DFT results

crystal & space group & system & functional & remark & result & experiment \\
\hline
trigonal Cd$_2$Hg$_2$S$_3$Se & No. 156 & (10-10)-plane biaxial strain: -2% & GGA-PBE & - & c-axis length 13.63 Å; ρ$_{calc}$ 6.187 g/cc; average nearest-neighbour interatomic distance 2.576 Å; minimum first-shell distance around Hg 2.584 Å; longest Hg–neighbour distance in the first coordination sphere 2.692 Å; strain component in the direction normal to (10-10) 2.184 % & - \\
otavite (CdCO3) & R-3c & +0.75% biaxial strain in the (10-10) plane & r²SCAN & - & c-axis length 16.41 Å; ρ$_{calc}$ 4.907 g/cc; average nearest-neighbour interatomic distance 1.494 Å; minimum first-shell distance around Cd 2.303 Å; longest Cd–neighbour distance in the first coordination sphere 2.318 Å; strain component in the direction normal to (10-10) -0.767 % & unstrained CdCO3 (R-3c): a = 4.92, c = 16.295 Å (powder XRD); unstrained CdCO3 (otavite, R-3c): density 5 g/cm³ \\
hexagonal Y$_3$NiAlS$_7$ (yttrium nickel aluminum sulfide) & No. 173 & (0001)-plane biaxial strain: -2% & GGA-PBE & not the ground state; doubtful & c-axis length 6.238 Å; minimum first-shell distance around Ni 2.424 Å; longest Ni–neighbour distance in the first coordination sphere 2.457 Å; strain component in the direction normal to (0001) 1.931 % & - \\
Al2AsP & P3m1 & -1.5% biaxial strain in the (10-10) plane & GGA-PBE & - & c-axis length 6.414 Å; ρ$_{calc}$ 3.058 g/cc; average nearest-neighbour interatomic distance 2.392 Å; minimum first-shell distance around As 2.434 Å; longest As–neighbour distance in the first coordination sphere 2.459 Å; strain component in the direction normal to (10-10) 0.985 % & - \\
ZnSnS2 & P4mm & - & rev-vdW-DF2 & doubtful & c-axis length 3.860 Å & - \\
hexagonal boron nitride & - & +0.5% [1-100] uniaxial strain & rev-vdW-DF2 & - & c-axis length 6.549 Å; ρ$_{calc}$ 2.298 g/cc; average nearest-neighbour interatomic distance 1.451 Å; minimum first-shell distance around N 1.451 Å; longest N–neighbour distance in the first coordination sphere 1.455 Å; mean transverse strain ε$_{trans}$ -0.042 % & unstrained BN (hexagonal (h-BN), P63/mmc): a = 2.504, c = 6.661 Å; unstrained BN (hexagonal, P63/mmc): density 2.25 g/cm³ (theoretical) \\
trigonal Hg$_6$SeS$_2$Te$_3$ & No. 157 & (10-10)-plane biaxial strain: -1.5% & GGA-PBEsol & - & c-axis length 7.129 Å; ρ$_{calc}$ 7.965 g/cc; average nearest-neighbour interatomic distance 2.621 Å; minimum first-shell distance around Te 2.752 Å; longest Te–neighbour distance in the first coordination sphere 2.805 Å; strain component in the direction normal to (10-10) 1.851 % & - \\
hexagonal Ta$_3$AlC$_2$ (tantalum aluminum carbide) & No. 194 & (10-10)-plane biaxial strain: +2.4% & GGA-PBE & - & c-axis length 19.72 Å; ρ$_{calc}$ 11.88 g/cc; average nearest-neighbour interatomic distance 2.319 Å; minimum first-shell distance around Al 2.931 Å; longest Al–neighbour distance in the first coordination sphere 3.175 Å; strain component in the direction normal to (10-10) -1.247 % & unstrained Ta3AlC2 (P63/mmc): a = 3.09, c = 19.135 Å (293 K, diffraction), density 12.2 g/cm³ (theoretical density from lattice parameters) \\
rhombohedral Co$_2$Ni$_2$Al$_3$ intermetallic & No. 166 & (0001)-plane biaxial strain: -1.2% & GGA-PBEsol & doubtful & c-axis length 41.97 Å; minimum first-shell distance around Co 2.447 Å & - \\
LaCrGe3 & P63/mmc & +1.5% biaxial strain in the (10-10) plane & GGA-PBEsol & - & c-axis length 5.737 Å; ρ$_{calc}$ 7.215 g/cc; average nearest-neighbour interatomic distance 2.603 Å; minimum first-shell distance around Ge 2.477 Å; longest Ge–neighbour distance in the first coordination sphere 2.646 Å; strain component in the direction normal to (10-10) -0.758 % & unstrained LaCrGe3 (P63/mmc): a = 6.198, c = 5.765 Å (polycrystal, 295 K, powder X-ray diffraction) \\
tetragonal HfZr$_2$TiO$_8$ (hafnium zirconium titanium oxide) & No. 82 & (110)-plane biaxial strain: +1% & GGA-PBE & - & c-axis length 10.64 Å; ρ$_{calc}$ 6.571 g/cc; average nearest-neighbour interatomic distance 1.979 Å; minimum first-shell distance around Ti 1.850 Å; longest Ti–neighbour distance in the first coordination sphere 1.878 Å; strain component in the direction normal to (110) -1.416 % & - \\
L10 NiFe & P4/mmm & +0.5% uniaxial strain along [100] & GGA-PBE & - & c-axis length 3.567 Å; ρ$_{calc}$ 8.390 g/cc; average nearest-neighbour interatomic distance 2.515 Å; minimum first-shell distance around Ni 2.515 Å; longest Ni–neighbour distance in the first coordination sphere 2.527 Å; mean transverse strain ε$_{trans}$ -0.119 % & unstrained NiFe (tetrataenite, P4/mmm): a = 2.533, c = 3.582 Å (X-ray diffraction), density 8.28 g/cm³ \\
tetragonal MgScSe$_2$I & No. 119 & under an applied pressure of 6 GPa & r²SCAN & doubtful & c-axis length 15.90 Å & - \\
rhombohedral ordered Ba$_{0.5}$Ca$_{0.5}$F$_2$ & No. 166 & - & GGA-PBEsol & doubtful & c-axis length 20.00 Å & - \\
tetragonal SrRuO$_3$ (monostrontium ruthenate) & No. 140 & -1.2% [100] uniaxial strain & r²SCAN & - & c-axis length 8.016 Å; ρ$_{calc}$ 6.480 g/cc; average nearest-neighbour interatomic distance 2.098 Å; minimum first-shell distance around Ru 1.977 Å; longest Ru–neighbour distance in the first coordination sphere 2.004 Å; mean transverse strain ε$_{trans}$ 0.365 % & unstrained SrRuO3 (orthorhombic, Pnma): density 6.484 g/cm³ \\
TaNbRu2 & P4/mmm & -3% biaxial strain in the (100) plane & GGA-PBEsol & - & c-axis length 6.625 Å; ρ$_{calc}$ 13.03 g/cc; average nearest-neighbour interatomic distance 2.683 Å; minimum first-shell distance around Nb 2.759 Å; longest Nb–neighbour distance in the first coordination sphere 3.125 Å; strain component in the direction normal to (100) 3.469 % & - \\